Computed values

Mo2NbN3 (space group P-6) (+1.5% uniaxial strain along [0001]) was studied in DFT (r2SCAN), where its volume per atom equals 11.1 Å^3/atom.
Within revPBE, Sn2Ge2SeTe3 (space group Cm) is found to have a volume per atom of 31.3 Å^3/atom.
rock-salt hafnium nitride (space group Fm-3m) (biaxial ε_∥ = +2.4%, (111) plane) was studied in DFT-PBE, where its volume per atom equals 11.8 Å^3/atom. Experimentally, unstrained HfN (Fm-3m) has a volume of 11.53 Å³/atom (diffraction).
Within DFT (r2SCAN), B1 tantalum carbide is found to have a volume per atom of 11.1 Å^3/atom. When it is measured, the volume is 11.04 Å³/atom (diffraction).
Within DFT-PBE, Mn2PBr (space group R-3m) is found to have a volume per atom of 18.8 Å^3/atom.
MoWS₂Se₂ (space group Pm) (biaxial ε_∥ = -1%, (001) plane) was studied in GFN1-xTB (tight binding), where its volume per atom equals 17.9 Å^3/atom.
WCd₂GeO₆ (space group R3) was studied in DFT (LDA), where its volume per atom equals 12.3 Å^3/atom.
Within PBE+U, Sn₂MnPb₂O₈ (space group P2₁/m) is found to have a volume per atom of 15.6 Å^3/atom.
ordered Ga₀.₅In₀.₅N (space group R-3m) was studied in DFT-PBEsol, where its volume per atom equals 11.0 Å^3/atom.
Within PET-OMAD-S (machine-learned potential), LuRuB (space group P-62m) (-2% biaxial strain in the (0001) plane) is found to have a volume per atom of 13.4 Å^3/atom.
Within vdW-DF2, rock-salt tin monophosphide is found to have a volume per atom of 25.6 Å^3/atom.
Within DFT (LDA), ZnCd₂S₂Se (space group Imm2) (biaxial ε_∥ = -1.6%, (010) plane) is found to have a volume per atom of 23.0 Å^3/atom.
hcp Au (space group P63/mmc) was studied in SevenNet-l3i5 (machine-learned potential), where its volume per atom equals 18.2 Å^3/atom. Measurements on it find a volume of 17.77 Å³/atom (diffraction).
YIn₃Sc₄N₈ (space group Pm) (biaxial ε_∥ = +0.8%, (001) plane) was studied in PET-MAD-S 1.6 (machine-learned potential), where its volume per atom equals 12.3 Å^3/atom.
Al₆Mn (space group Cmcm) was studied in MACE-MPA-0 (machine-learned potential), where its volume per atom equals 15.0 Å^3/atom.
Within PET-OMAD-S (machine-learned potential), ZnW₆SiTe₆ (space group P-6) is found to have a volume per atom of 22.3 Å^3/atom.
W₃V₂ (space group C2/m) (+1.2% strain applied along the [001] axis) was studied in DFT-PBEsol, where its volume per atom equals 14.7 Å^3/atom.
BAlNSb (space group P3m1) (4 GPa) was studied in DFT-PBE, where its volume per atom equals 14.5 Å^3/atom.
RuNb4 (space group I4/mmm) (at 3 GPa) was studied in PET-OMat-S (machine-learned potential), where its volume per atom equals 17.6 Å^3/atom.
Within DFT-PBE, Cu4Zn4AsP3 (space group P-43m) (-1.5% biaxial strain in the (001) plane) is found to have a volume per atom of 15.7 Å^3/atom.
Within PET-OMAD-S (machine-learned potential), 4H-germanium (biaxial ε_∥ = -1%, (0001) plane) is found to have a volume per atom of 22.4 Å^3/atom. When unstrained Ge (Fd-3m) is measured, the volume is 22.64 Å³/atom (298 K, diffraction).
Within PET-MAD-S 1.6+D3(BJ) (machine-learned potential), CuPt-ordered Ga₀.₅Al₀.₅As is found to have a volume per atom of 22.5 Å^3/atom.
Within r2SCAN+D3(BJ), SnSSe (space group Cm) is found to have a volume per atom of 24.7 Å^3/atom.
Within DFT (LDA), ordered CsI₀.₅Br₀.₅ (space group Fm-3m) (biaxial ε_∥ = +1.6%, (001) plane) is found to have a volume per atom of 40.0 Å^3/atom.